First-principles data

formula, symmetry, system, method, remark, result, measured
ZrHf2S3Se3, P3m1, at 2 GPa, HSE06+D3, -, relative change in volume ΔV/V0 -6.782 %, -
PbSnNb10, C2/m, -, PET-OMAD-S (machine-learned potential), -, softest optical mode frequency at q = 0 (negative if unstable) 67.32 cm-1, -
Pt5Co4, I4/mmm, -, DFT-LDA, doubtful: it includes the strain energy of another functional's geometry, enthalpy of formation -0.03 eV/atom, -
Cd6SeTe5, P3m1, -, DFT-LDA, -, volume 32.5 Å³/atom, -
ZnRb4Sb2, R-3m, -, PET-OMAD-S (machine-learned potential), -, modulus of rigidity (Hill average) 6.85 GPa; modulus of elasticity (Hill average) 17.32 GPa; elastic stiffness constant C11 23.61 GPa; elastic stiffness constant C12 9.14 GPa; elastic stiffness constant C13 3.25 GPa; elastic stiffness constant C33 31.51 GPa, -
SiCl3, R-3, at 2 GPa, rVV10, -, softest optical mode frequency at q = 0 (negative if unstable) 48.88 cm-1, -
vacancy-ordered double perovskite Rb2SnCl6, Fm-3m, -, DFT (PBEsol), -, theoretical energy band gap 2.45 eV, "optical gap 4.42 eV (powder, diffuse reflectance)"
KNaTeBrCl5, P1, -, DFT (PBEsol), -, bulk modulus B 11 GPa, -
Ru3Nb2Y, P4/mmm, -, r2SCAN meta-GGA, -, enthalpy of formation -0.35 eV/atom, -
In2Pt2Sr, I4/mmm, -, HSEsol, -, softest optical mode frequency at q = 0 (negative if unstable) 81.55 cm-1, -
Al4InSb4As, Cm, -, r2SCAN meta-GGA, -, softest optical mode frequency at q = 0 (negative if unstable) 45.99 cm-1, -
AlGa2P2As, P-3m1, at 1.5 GPa, HSE06 hybrid DFT, -, volume 17.0 Å³/atom, -
CuNi7, Fm-3m, on the lattice of Pd7Cu, DFT-LDA, -, degree of spin polarisation around EF -79.79 %; largest single-site spin moment (m_max) 0.637 Bohr magnetons, -
Zn3BeS4, P-4m2, -, DFT-LDA, -, electron effective mass m* 0.21 m0, -
RhNbZr2, P4/mmm, -, r2SCAN meta-GGA, -, enthalpy of formation -0.41 eV/atom, -
AlLa2Te, P4/mmm, -, r2SCAN meta-GGA, -, theoretical density 5.313 g/cc; mean nearest-neighbour distance 3.228 angstrom; lattice constant a 4.575 angstrom; c-axis lattice parameter 6.456 angstrom; average distance from the Al site to its 6 nearest neighbors 3.233 angstrom, -
LiPt2Y, I4/mmm, -, r2SCAN+SOC, -, theoretical energy band gap 0.00 eV, -
MoP2, Cmc21, -1% uniaxial strain along [100], LAK, -, density of electronic states g(E) within roughly 0.2 eV on either side of the Fermi level 0.148 states/eV per atom, -
NiRu2W, P4/mmm, -1% uniaxial strain along [001], optB86b-vdW, -, volume 13.3 Å³/atom, -
MoV5Si2, P-4m2, -, DFT (PBEsol), -, softest optical mode frequency at q = 0 (negative if unstable) 149.1 cm-1, -
Au2Sr4AsP, P2/m, -, PET-MAD-S 1.6+D3(BJ) (machine-learned potential), -, modulus of rigidity (Hill average) 19.95 GPa; modulus of elasticity (Hill average) 49.60 GPa; Poisson's ratio (Voigt–Reuss–Hill average) 0.243; longitudinal wave velocity of the polycrystalline aggregate 3.232 km/s; shear sound speed (polycrystalline) 1.883 km/s; elastic-constant Debye temperature TD 197.2 K, -
wurtzite InP, P63mc, +4.5% shear strain between [11-20] and [0001], r2SCAN meta-GGA, without LO-TO splitting, top zone-centre optical mode 331 cm-1, "unstrained InP (zinc blende, F-43m): highest zone-centre phonon 305 cm⁻¹ (single crystal, 300 K, Raman scattering)"
Ga2CS, I-42d, on the lattice of Al2CS, DD-r2SCANH, -, theoretical Eg^dir 2.743 eV, -
MgKSbCl6, P312, -, HSE06 hybrid DFT, -, theoretical Eg^dir 4.375 eV, -